DFT results

Formula; Symmetry; Case; lab value; Theory; Atomic volume [Å^3/atom]
PbMgSSe; R3m; -; -; BLYP; 30.1
MoSeTe; P6_3mc; -; -; DFT-LDA; 21.6
strontiofluorite (SrF2); -; -; volume 16.26 Å³/atom (diffraction); DFT (PBEsol); 16.0
CdSiSb2; R3m; -; -; rev-vdW-DF2; 31.5
NbMoCN; P3m1; -; -; AM05; 10.5
TiSiO4; P63mc; -; -; DFT (PBE); 21.0
CoPtNi2Si4; Pm; under biaxial strain of +1% in the (010) plane; -; PET-OMat-S (machine-learned potential); 12.9
Au8S; F-43m; -; -; DFT (PBEsol); 19.4